Computed values

According to DFT-LDA, indium sulfide (InS) in Pnnm (under +1.12% shear between [010] and [100]) (remark: doubtful: it relaxed to a cell whose proportions differ from the given one's by over 8%) has a calculated band gap of 0.37 eV. Measurements on unstrained InS (orthorhombic, Pnnm) find a band gap of 1.9 eV. According to r²SCAN, AgCuZn4 intermetallic in C2/m (-1.5% biaxial strain parallel to (100)) has a density of states within about 0.2 eV of the Fermi level of 0.203 states/eV per atom, an energy relative to the unstrained cell of 2.535 meV/atom and a mean in-plane stress, positive in tension of -1.614 GPa. According to PET-OMat-S (machine-learned potential), Sc2IrRuCo4C2 in I4/mmm (remark: without LO-TO splitting) has a highest zone-center phonon of 791 cm-1. At the rVV10 level, C2H4N2O2 in P21/c shows a volume of 8.8 Å³/atom. Experiment gives it a volume of 8.97 Å³/atom (100 K, diffraction).